First-principles data

crystal & space group & system & theory & remark & result & experiment \\
\hline
ZrSiC$_2$ & No. 186 & - & DFT-PBEsol & - & harmonic mean of the directional hole effective masses 0.730 m_e & - \\
rock-salt InN & Fm-3m & - & DFT (LDA) & - & cell volume per atom 12 Å^3/atom & InN (P63mc): volume = 15.39 Å³/atom (diffraction) \\
MnCo & No. 187 & +3% uniaxial deformation along [0001], cell otherwise fixed & PET-MAD-S 1.6 (machine-learned potential) & - & strain energy E$_s$ 12.79 meV/atom; uniaxial stress (+ tensile, − compressive) 13.55 GPa & - \\
Sc$_2$PbHfO$_6$ & No. 31 & - & RPBE & - & computed energy gap 3.2 eV & - \\
PtSSe & - & 2D slab & DFT (LDA) & - & electron affinity (EA) 4.7 eV & - \\
Cd2WMoO8 & P2 & - & DFT-PBE & - & Debye temperature from elastic wave velocities 263.9 K & - \\
ZrAlB4 & Pmmm & +2% biaxial strain in the (001) plane, other dimensions held & DFT-PBEsol & - & density of states N(E) averaged over approximately E$_F$ ± 0.2 eV 0.172 states/eV per atom; strain energy E$_s$ 11.71 meV/atom; average in-plane stress (tensile positive) 9.920 GPa & - \\
hexagonal close-packed yttrium & - & - & PET-OMat-S (machine-learned potential) & without LO-TO splitting & highest phonon wavenumber at q = 0 (without LO–TO splitting) 141 cm-1 & - \\
Sn3SiC4 & P-43m & +1.5% biaxial strain in the (001) plane, other dimensions held & DFT-r2SCAN & - & computed energy gap 1.8 eV & - \\
MgZnO2 & R3m & +1.2% uniaxial strain along [11-20] & DFT-PBE & - & strain energy E$_s$ 0.596 meV/atom; uniaxial stress (+ tensile, − compressive) 1.391 GPa & - \\
CrNbS$_4$ & No. 65 & NM calculation & DFT-r2SCAN & doubtful: it includes the strain energy of another functional's geometry & energy difference ΔE relative to the ferromagnetically initialised solution 1208 meV per Cr atom & - \\
PdIr$_3$SiGe$_3$ & No. 6 & - & MACE-MPA-0 (machine-learned potential) & - & cell volume per atom 16 Å^3/atom & - \\
Hf$_4$Zr$_2$CS$_5$ & No. 8 & - & AM05 & doubtful: it includes the strain energy of another functional's geometry & heat of formation -1.3 eV/atom & - \\
ZrSn$_3$S$_8$ & - & 2D slab, uniaxial strain of -0.75% in the sheet plane, transverse to the shortest primitive vector & DFT-PBE & - & effective mass of electrons 0.36 m_e & - \\
WGe$_2$SiO$_8$ & No. 143 & - & DFT-PBE & doubtful: it includes the strain energy of another functional's geometry & heat of formation -1.9 eV/atom & - \\
RhPt & No. 166 & - & DFT-PBE & without LO-TO splitting & highest phonon wavenumber at q = 0 (without LO–TO splitting) 219 cm-1 & - \\